Calculated properties

crystal & space group & case & measured & theory & remark & result \\
\hline
rhombohedral CaCu₃ & R3̄m & - & - & GAM & doubtful: it relaxed to a cell whose proportions differ from the given one's by over 8% & V/N 18.8 Å3/atom \\
rhombohedral Ga₂Al₃PN₄ & R3m & - & - & SevenNet-0 (machine-learned potential) & - & wavenumber of the lowest-lying optical phonon at the Brillouin zone centre (negative if imaginary) 78.37 1/cm \\
monoclinic Cu₁₀InSn & C2/m & under biaxial strain of -2.4% in the (010) plane, other dimensions fixed & - & HSE06 hybrid DFT & - & E_strained − E_unstrained 13.09 meV atom⁻¹; mean in-plane stress (negative in compression) -6.829 GPa \\
orthorhombic Mg₂ZnCdHf₂O₈ & Imm2 & - & - & DFT (PBEsol) & - & m_e* 0.33 m_0 \\
triclinic BeCu₂SnSeS₃ & P1 & - & - & r2SCAN meta-GGA & - & m_e* 0.18 m_0 \\
tetragonal LiKMoO₄ & I4̄ & - & - & SevenNet-0 (machine-learned potential) & - & V/N 19.8 Å3/atom \\
SnSO & P21212 & on the lattice of PbSO & - & rVV10 & without LO-TO splitting & highest phonon wavenumber at q = 0 (without LO–TO splitting) 501 1/cm \\
tetragonal KAcSnPbSe₄ & I4̄m2 & - & - & DFT (PBEsol) & - & V/N 29.6 Å3/atom \\
Sn5Si2C & P3m1 & at 8 GPa & - & r2SCAN meta-GGA & - & wavenumber of the lowest-lying optical phonon at the Brillouin zone centre (negative if imaginary) 25.11 1/cm \\
orthorhombic Ga₅N₂As₃ & Imm2 & - & - & DFT-LDA & - & ΔE_f -0.31 eV atom⁻¹ \\
orthorhombic TiW₂MoSi₈ & Pmmm & - & - & r²SCAN+D3(BJ) & - & V/N 13.3 Å3/atom \\
BaTiTa2O8 & P-3m1 & - & - & DFT (PBEsol) & doubtful & hole effective mass (harmonic mean over directions) 2.808 m_0 \\
monoclinic CdHg₅Se₂Te₄ & Cm & pressure: 2 GPa & - & r²SCAN+rVV10 & - & V/N 31.4 Å3/atom \\
cubic TaCoSi & F4̄3m & - & - & r2SCAN meta-GGA & - & maximum zone-centre vibrational frequency of the computational cell 376.4 1/cm \\
cubic Ca₂AuSb & Fm3̄m & - & - & rSCAN & - & V/N 26.3 Å3/atom \\
tetragonal Ti₄RuPd & P4/mmm & -1% equibiaxial strain in (001) & - & MS-PBEl & doubtful: the average over energy may be far from the value at the Fermi level itself, and can even change the other way & electronic density of states near the Fermi level (within about 0.2 eV) 0.684 states/eV per atom \\
tetragonal CuAgHgSnSe₄ & I4̄ & - & - & DFT (PBEsol) & - & B_0 58 GPa \\
monoclinic Pb₅Se₄Te & C2/m & +1.5% strain applied along the [001] axis & - & DFT (PBEsol) & - & wavenumber of the lowest-lying optical phonon at the Brillouin zone centre (negative if imaginary) 36.54 1/cm \\
LaSc2Al3 & P4/mmm & - & - & LDA (VWN) & - & electronic density of states near the Fermi level (within about 0.2 eV) 0.542 states/eV per atom \\
trigonal W₃MoSe₂Te₆ & P3m1 & -1.2% strain applied along the [11̄00] axis & - & r²SCANh & - & theoretical band gap 0.69 eV \\
rhombohedral GeSi₆C₇ & R3m & - & - & r2SCAN meta-GGA & - & m_e* 0.41 m_0 \\
Ge2SiC & P-4m2 & +2.25% uniaxial strain along [110] & - & r2SCAN meta-GGA & - & a-axis length 3.600 Å; c 5.122 Å; ρ 4.638 g/cm³; avg. NN distance r_NN 2.159 Å; shortest bond length from C to its first coordination sphere 2.103 Å; d_max from C to its first coordination shell 2.103 Å \\
hexagonal Hf₄AlSnC₂ & P6̄m2 & - & - & PET-OMAD-S (machine-learned potential) & - & ΔE_f -0.79 eV atom⁻¹ \\
cubic Zr₃Sn & Pm3̄m & - & - & r²SCAN-L & - & electronic density of states near the Fermi level (within about 0.2 eV) 1.202 states/eV per atom; Fermi velocity averaged over the Fermi surface 2.870 10⁵ m/s \\
tetragonal Hg₂PbGeP₄ & I4̄ & - & - & PET-OMat-S (machine-learned potential) & - & V/N 25.5 Å3/atom \\
Al4P3Sb & Amm2 & +2% uniaxial strain along [100], other dimensions held & - & DFT (PBEsol) & - & E_strained − E_unstrained 3.693 meV atom⁻¹; uniaxial stress (tension positive) 2.617 GPa \\
rhombohedral Hf₂InN & R3m & - & - & AM05 & - & electronic density of states near the Fermi level (within about 0.2 eV) 0.375 states/eV per atom; Fermi velocity averaged over the Fermi surface 4.652 10⁵ m/s \\
rhombohedral Y₄Ga₂Al & R3̄m & - & - & r2SCAN meta-GGA & - & ΔE_f -0.47 eV atom⁻¹ \\
rhombohedral LaNiSi₂ & R3m & in the unit cell of SrNiSi₂ & - & DFT (PBEsol) & - & theoretical band gap 0.00 eV \\
SrZnGaGe2 & I-4m2 & - & - & DFT (PBEsol) & - & wavenumber of the lowest-lying optical phonon at the Brillouin zone centre (negative if imaginary) 55.38 1/cm \\
rhombohedral K₂ZnGeCl₆ & R3 & +1.5% equibiaxial strain in (101̄0) & - & DFT (PBEsol) & - & V/N 31.4 Å3/atom \\
ε-FeSi-type NiSi & - & +1.2% strain applied along the [111] axis & unstrained NiSi (Pnma): volume 12.15 Å³/atom (diffraction) & PET-OMat-S (machine-learned potential) & - & V/N 11.5 Å3/atom \\